Simulation summary

NbFeLiO₄ (#74), uniaxial strain ε = +2.4% along [100] / DFT (LDA) / spin polarisation near the Fermi level -77.98 % / largest spin moment on one atom 3.357 μB / energy relative to the unstrained cell 1.835 meV/atom / uniaxial stress, positive in tension 2.384 GPa
FeRuBi₂O₆ (#146), ε_biax = +2% in the (0001) plane / DFT-PBE / spin polarisation near the Fermi level 29.01 % / largest spin moment on one atom 3.601 μB
La2RuVO6 (P4/mmm) / DFT-PBE / spin polarisation near the Fermi level 67.80 %
AgNi (#166) / DFT-PBEsol (remark: doubtful) / spin polarisation near the Fermi level -48.45 %
calcium iridate (#63), 8 GPa / optB88-vdW / spin polarisation near the Fermi level -3.79 %
Ru₃AgSi₂ (#191) / DFT-PBE / spin polarisation near the Fermi level -25.20 % / largest spin moment on one atom 0.634 μB
TiVHg (I4mm), on the lattice of ScVHg / DFT-PBE / spin polarisation near the Fermi level 4.80 % / largest spin moment on one atom 0.704 μB
AuMnSb (#129), at the lattice parameters of LiAuSb / DFT (LDA) / spin polarisation near the Fermi level -31.02 % / largest spin moment on one atom 3.103 μB [observed: unstrained AuMnSb (F-43m): ordered moment 4.2 μB (for Mn)]
BaCaRu2O6 (P4/mmm) / DFT-PBE / spin polarisation near the Fermi level 1.65 % / largest spin moment on one atom 1.138 μB
AlFeLa₂O₆ (#123) / vdW-DF-cx (remark: doubtful) / spin polarisation near the Fermi level -75.84 %
CrZr₄C₂N₃ (#139), at the lattice parameters of Zr₄TiC₂N₃ / DFT-PBEsol / spin polarisation near the Fermi level 13.56 %
Ru₂SrBaO₆ (#123), ε_biax = -3% in the (001) plane / WC (remark: doubtful) / spin polarisation near the Fermi level 11.40 % / largest spin moment on one atom 0.816 μB
V₃SSe₂Te₃, two-dimensional (2D) nanosheet / rev-vdW-DF2 / spin polarisation near the Fermi level 7.42 % / largest spin moment on one atom 0.981 μB
VZrH₄ (#12), at the lattice parameters of ZrTiH₄ / DFT-PBE (remark: doubtful) / spin polarisation near the Fermi level 28.18 %
TiNiPr₂O₆ (#225), 12 GPa / DFT-PBEsol (remark: doubtful) / spin polarisation near the Fermi level 81.99 %
Co₁₀LaNd (#47), ε_biax = -1.5% in the (100) plane / DFT-PBE (remark: doubtful) / spin polarisation near the Fermi level -43.62 %
NiNa₅SO₂ (#123) / DFT-r2SCAN / spin polarisation near the Fermi level -100 % / largest spin moment on one atom 0.807 μB
CoPd (Pm-3m) / DFT-PBE / spin polarisation near the Fermi level -88.16 % / largest spin moment on one atom 1.995 μB [observed: Co0.5Pd0.5 (alloy, Fm-3m): ordered moment 1.97 μB (for Co, magnetic diffuse neutron scattering)]
CuCoW₆ (#200) / DFT-PBEsol / spin polarisation near the Fermi level -22.15 % / largest spin moment on one atom 0.738 μB
CoTi (#221) / DFT-r2SCAN (remark: not the ground state; doubtful) / spin polarisation near the Fermi level 64.40 %
manganese monoselenide (#194) / DFT-r2SCAN (remark: not the ground state) / spin polarisation near the Fermi level 29.94 % / largest spin moment on one atom 4.106 μB
brucite-type H₂CoO₂, ε_biax = -1% in the (0001) plane / DFT-r2SCAN / spin polarisation near the Fermi level -100 % / largest spin moment on one atom 2.704 μB
CrRb₂F₆ (#225), (001) in-plane biaxial strain of +3%, no out-of-plane cell relaxation / DFT-PBEsol / spin polarisation near the Fermi level 100 % / largest spin moment on one atom 1.886 μB / energy relative to the unstrained cell 1.920 meV/atom / mean in-plane stress, positive in tension 1.081 GPa
erbium vanadate (#119), at the lattice parameters of ErNbO₄ / DFT-PBE / spin polarisation near the Fermi level -97.37 % / largest spin moment on one atom 2.837 μB
VMgO₂S (#123) / DFT-PBE (remark: doubtful) / spin polarisation near the Fermi level 72.85 %
Al₃VN (#221), at the lattice parameters of VFe₃N / DFT-PBE (remark: doubtful) / spin polarisation near the Fermi level -67.05 %
Cu₄BeO₆ (#166) / DFT-PBE / spin polarisation near the Fermi level -30.15 %
Cu2CdSnO4 (P-3m1), +1.5% biaxial strain in the (0001) plane, other dimensions held / DFT-PBEsol / spin polarisation near the Fermi level -38.61 % / largest spin moment on one atom 0.182 μB / energy relative to the unstrained cell 3.260 meV/atom / mean in-plane stress, positive in tension 2.657 GPa
HFeS₂ (#63) / DFT-PBEsol / spin polarisation near the Fermi level -24.15 % / largest spin moment on one atom 0.514 μB
Co₉Rh₂Ir (#189), ε_biax = +1.5% in the (0001) plane / DFT-PBEsol / spin polarisation near the Fermi level -30.58 % / largest spin moment on one atom 1.789 μB
Ru₂Ba₃O₇ (#139), uniaxial strain ε = +2% along [001] / DFT-PBEsol / spin polarisation near the Fermi level -2.03 % / energy relative to the unstrained cell 2.013 meV/atom
Hf2ZrV2Se10 (R3m) / DFT-PBE / spin polarisation near the Fermi level 41.88 % / largest spin moment on one atom 2.023 μB